Hf3ZrN4 [P4/mmm] | DFT-r2SCAN | theoretical band gap: 0.0 eV
Al2 Ga1 N3 [I4/mmm] | HSE06@PBE | theoretical band gap: 3.9 eV [experimental value: Al2 Ga1 N3 (alloy, P63mc): band gap = 4.87 eV (film, optical transmittance and reflectance)]
Sn1 Sr1 Te2 [P4/mmm] | PBE0 | theoretical band gap: 1.1 eV
K2 Se1 [Fm-3m], on the lattice of K2Te | DFT-PBE | theoretical band gap: 1.7 eV